Q: What does PBEsol+D3 give for hexagonal CaZnOS (calcium zinc oxysulfide) (P6_3mc)?
A: The formation energy is -2.05 eV/atom.

Q: What does LDA give for tetragonal Hf-Al-Mn compound HfAl2Mn3 (P4/mmm) (+1.8% shear strain between [100] and [001])?
A: The net magnetic moment is 0.90 μB/atom.

Task: estimate the r²SCAN+D3(BJ)-ATM result for triclinic Ru-Al-In compound Ru4Al3In9 (P1) (+1.2% biaxial strain in the (001) plane).
Answer: volume 21.1 Å³/atom

Task: estimate the PET-MAD-S 1.6 (machine-learned potential) result for tetragonal Ta-Ti-Ru compound TaTi2Ru3 (P4/mmm).
Answer: formation energy -0.70 eV/atom

Task: estimate the HSE06 result for triclinic As1 Br5 I1 In1 Na2 (P1).
Answer: calculated band gap 1.87 eV

Task: estimate the r²SCAN result for rhombohedral calcium palladium oxide (CaPdO3) (R-3) (remark: doubtful).
Answer: mean electron effective mass 4.79 m_e

Task: estimate the r²SCAN result for monoclinic Br4 Cs3 Fr3 H2 (C2/m).
Answer: mean electron effective mass 0.47 m_e

Q: What does DD-r²SCANH give for ScIn3GaN5 (R3m)?
A: The calculated smallest direct gap is 1.595 eV.

Task: estimate the optB88-vdW result for monoclinic W-Nb-Ru-Cu compound WNbRuCu (P2/m).
Answer: density of states within about 0.2 eV of the Fermi level 0.698 states/eV per atom and mean Fermi velocity 4.583 10⁵ m/s

Task: estimate the r²SCAN result for orthorhombic Br1 Cl3 Na4 (Amm2).
Answer: mean electron effective mass 0.48 m_e

Q: What does HSE06 give for tetragonal Hf-Ir-Ag-Au compound Hf8Ir2AgAu (I4/mmm)?
A: The formation energy is -0.51 eV/atom.

Task: estimate the HSE03+SOC result for tetragonal Mg-Sc-Ni compound MgSc2Ni (P4/mmm).
Answer: calculated band gap 0.00 eV

Q: What does DD-r²SCANH give for orthorhombic Ba1 O7 Te2 Zn1 (Ama2) (-3% biaxial strain in the (001) plane, other dimensions held)?
A: The calculated band gap is 4.85 eV.

Measurements on unstrained CeO2 (cubic fluorite, Fm-3m) find a smallest direct gap of 3.27 eV (powder, UV-vis absorption).
Task: estimate the HSE06 result for ceria (CeO2) (Fm-3m) (+2.4% uniaxial strain along [110]).
Answer: calculated smallest direct gap 3.603 eV

Q: What does r²SCAN give for trigonal magnesium mercury zinc telluride (Mg2Hg3Zn3Te8) (P3m1)?
A: The hole mass (harmonic mean over directions) is 0.208 m_e.

Task: estimate the r²SCAN result for orthorhombic lanthanum silver silicide (La2Ag3Si) (Pmm2) (remark: doubtful: it relaxed to a cell whose proportions differ from the given one's by over 8%; without LO-TO splitting).
Answer: highest zone-center phonon frequency 286 cm-1

Q: What does r²SCAN give for GaAlB2Sb4 (Pmm2) (+1% biaxial strain in the (001) plane) (remark: without LO-TO splitting)?
A: The highest zone-center phonon frequency is 512 cm-1.

Q: What does r²SCAN0 give for monoclinic Bi1 Ga1 Ge2 Te5 (Cm) (on the lattice of Ge2BiSbTe5)?
A: The calculated band gap is 1.42 eV.

Task: estimate the HSE06 result for tetragonal Ge1 N4 Si1 Zn2 (I-4) (-3% biaxial strain in the (001) plane, other dimensions held).
Answer: calculated band gap 4.51 eV

Task: estimate the rVV10 result for monoclinic hafnium titanium sulfide (HfTi4S10) (C2/m) (-0.8% biaxial strain in the (001) plane).
Answer: volume 20.1 Å³/atom

Task: estimate the PBEsol result for rhombohedral Pb3 Se1 Sn2 Te4 (R-3m) (-0.8% biaxial strain in the (11-20) plane) (remark: without LO-TO splitting).
Answer: highest zone-center phonon frequency 138 cm-1

Experiment gives InGaZnO4 (R-3m) a density of 6.1 g/cm³ (single crystal, epitaxial film, X-ray reflectivity).
Q: What does r²SCAN give for rhombohedral InGaZnO4 (IGZO) (R3m)?
A: The lattice constant a is 3.311 Å, the lattice constant c is 25.76 Å, the density is 6.395 g/cm³, the mean distance to the nearest neighbour is 1.981 Å, the shortest distance from O to its first shell of neighbours is 1.911 Å and the longest distance from O to its first shell of neighbours is 2.192 Å.

Q: What does PET-MAD-S 1.6 (machine-learned potential) give for tetragonal Y-Nb-Sn compound YNbSn (P4/nmm) (remark: doubtful: the cell is unstable against strain in DFT)?
A: The elastic constant C44 is 43.55 GPa and the Poisson's ratio (Hill average) is 0.364.

Task: estimate the r²SCAN result for SrMgZn3 (I-4m2).
Answer: formation energy -0.19 eV/atom